Simulation summary

Task: estimate the rev-vdW-DF2 result for K$_{2}$TaNbO$_{6}$ (P4/mmm).
Answer: volume 12.9 Å³ per atom

As measured, unstrained KF (Fm-3m) has a band gap of 10.8 eV.
Task: estimate the GW (G0W0@LDA) result for potassium fluoride (KF) (Fm-3m) (under uniaxial strain of +1% in the [111] direction).
Answer: theoretical lowest direct band-gap energy E$_{dir}$ 10.15 eV

Task: estimate the PBE+U result for LiPbCoF6 (P321).
Answer: largest atomic spin magnetic moment 3.260 μB

Task: estimate the PBEsol result for HfSi$_{3}$C$_{4}$ (P3m1) (at the lattice parameters of TiSi$_{3}$C$_{4}$).
Answer: average distance from each atom to its closest neighbor 1.880 angstrom and average Hf-site bond length (4 nearest neighbors) 2.059 angstrom

Experiment gives HfSiO4 (I41/amd) at ambient pressure a volume of 10.73 Å³/atom (diffraction).
Q: What does PBEsol give for hafnium orthosilicate (HfSiO$_{4}$) (F-43m) (under 1.5 GPa) (remark: doubtful)?
A: The volume is 22.5 Å³ per atom.

Task: estimate the r2SCAN result for a sheet of HfSSe (+3.2% uniaxial strain along a shortest lattice vector) (remark: doubtful).
Answer: E$_{vac}$ − E$_{VBM}$ 5.96 eV

Q: What does SCAN give for ordered Ge$_{0.5}$Si$_{0.5}$P (Cm)?
A: The density of states within about 0.2 eV of the Fermi energy is 0.183 states/eV per atom and the average band velocity magnitude at E$_{F}$ is 13.52 10⁵ m/s.

Task: estimate the PBE result for ordered W$_{0.75}$Mo$_{0.25}$O$_{3}$ (I4mm) (+1.5% isotropic strain within the (100) plane) (remark: doubtful: the gap is so narrow that the bands may be inverted).
Answer: harmonic mean of the directional hole effective masses 1.868 m_e

Task: estimate the PBEsol result for In2Al2AsSb3 (Pmm2).
Answer: polycrystalline longitudinal sound velocity 4.137 km/s, transverse acoustic velocity v$_{T}$ in polycrystalline form 2.264 km/s and θ$_{D}$ from elastic constants 241.5 K

Q: What does revPBE+D3(BJ) give for sodium indate (NaInO$_{2}$) (R-3m) (under uniaxial strain of +1% in the [11-20] direction)?
A: The average electron effective mass is 0.29 m_e.

Task: estimate the PBE result for SnGe2STe2 (Cm) (-1% uniaxial strain along [010]).
Answer: average electron effective mass 0.22 m_e

Task: estimate the r2SCAN result for TiCo$_{6}$Ge$_{3}$Si$_{3}$ (P3m1) (-3% isotropic strain within the (0001) plane).
Answer: net magnetization 0.07 μ_B/atom

Q: What does r2SCAN give for Ni$_{3}$Cu$_{2}$SnO$_{8}$ (P6$_{3}$mc)?
A: The largest atomic spin magnetic moment is 1.290 μB.

Task: estimate the PBE result for Ti$_{4}$VC$_{5}$ (R-3m).
Answer: density of states within about 0.2 eV of the Fermi energy 0.263 states/eV per atom

Experiment gives PbSe (Fm-3m) a smallest direct gap of 0.29 eV (rocksalt, 300 K).
Q: What does HSE06 give for rock-salt PbSe (Fm-3m)?
A: The theoretical lowest direct band-gap energy E$_{dir}$ is 0.692 eV.

In experiments on unstrained YbAu2In (Fm-3m), the volume is 20.18 Å³/atom (diffraction).
Q: What does PBEsol give for YbAu$_{2}$In (Fm-3m) (-1.5% isotropic strain within the (111) plane)?
A: The volume is 19.6 Å³ per atom.

Task: estimate the GFN1-xTB (tight binding) result for ordered Si$_{0.5}$Ge$_{0.5}$ (P6$_{3}$/mmc).
Answer: volume 18.6 Å³ per atom

Task: estimate the SevenNet-0 (machine-learned potential) result for InBaF3 (Pm-3m, no. 221).
Answer: volume 22.3 Å³ per atom

Q: What does PBEsol give for Zn2SeTe (R3m) (remark: without LO-TO splitting)?
A: The highest Γ-point phonon frequency is 212 cm-1.

Q: What does PBE+D3(BJ) give for AlB$_{5}$N$_{6}$ (R32) (ε$_{biax}$ = +2% in the (0001) plane, all other strains zero)?
A: The harmonic mean of the directional hole effective masses is 1.028 m_e, the energy difference ΔE with respect to the unstrained lattice is 22.34 meV atom⁻¹ and the mean biaxial stress (tension positive) is 18.01 GPa.

Experiment gives AuAl2 (Fm-3m) a volume of 18.00 Å³/atom (diffraction).
Q: What does PBE give for purple plague (AuAl$_{2}$) (Fm-3m)?
A: The volume is 18.5 Å³ per atom.

Task: estimate the LDA result for TaWSe$_{2}$Te$_{2}$ (P-6m2) (ε$_{biax}$ = +1.5% in the (0001) plane, all other strains zero).
Answer: theoretical E$_{g}$ 0.00 eV

Q: What does optB88-vdW give for Ge$_{2}$BiSb$_{3}$Se$_{8}$ (C222)?
A: The theoretical E$_{g}$ is 0.00 eV.

Task: estimate the EAM (force field) result for Fe2Ni (Fd-3m).
Answer: volume 11.1 Å³ per atom

Task: estimate the MACE-MPA-0 (machine-learned potential) result for NaLi2Bi3S6 (C2/m).
Answer: volume 22.7 Å³ per atom

Q: What does PET-OMAD-S (machine-learned potential) give for Hg4SSeTe2 (P3m1)?
A: The frequency of the lowest Γ-point optical mode (negative values denote imaginary frequencies) is 10.75 cm-1.

Task: estimate the LDA result for ordered W$_{0.5}$Mo$_{0.5}$ (Cmmm).
Answer: formation energy per atom 0.00 eV/atom

As measured, LaYS3 (P21/m) has a band gap of 2.0 eV (at an unstated temperature).
Task: estimate the HSE06@PBE result for lanthanum yttrium sulfide (LaYS$_{3}$) (P3m1).
Answer: theoretical E$_{g}$ 3.15 eV

Task: estimate the PBEsol result for MoAl$_{2}$ (Fm-3m) (remark: doubtful).
Answer: largest atomic spin magnetic moment 0.576 μB

Q: What does rVV10 give for Sn$_{4}$NF$_{4}$Cl (Cm)?
A: The formation energy per atom is -1.53 eV/atom.

As measured, MgZnO2 (alloy, P63mc) has a band gap of 4.5 eV (film).
Task: estimate the GW (G0W0@PBE) result for MgZnO2 (P3m1).
Answer: theoretical E$_{g}$ 3.41 eV

Task: estimate the PBEsol result for ZrSi$_{2}$O$_{6}$ (C222) (-4.5% isotropic strain within the (100) plane) (remark: doubtful).
Answer: harmonic mean of the directional hole effective masses 2.117 m_e